We ran DFT (PBEsol) on orthorhombic cobalt ditelluride (compare: elements) and found that its volume in PBEsol is 20.95 Å³ per atom, its formation energy in PBEsol is -0.230 eV per atom and its largest moment on an atom in PBEsol is 0.19 μB. Experiment gives it a volume of 21.60 Å³/atom (diffraction) and a formation enthalpy of -19.5 kcal/mol, or -0.282 eV/atom (measured at 603-723 K, corrected to 298 K with estimated heat capacity change, emf cell).

We ran DFT (PBEsol) on LuReN3 (space group Pnma) (compare: mixture) and found that its volume in PBEsol is 11.02 Å³ per atom and its formation energy in PBEsol is -0.820 eV per atom.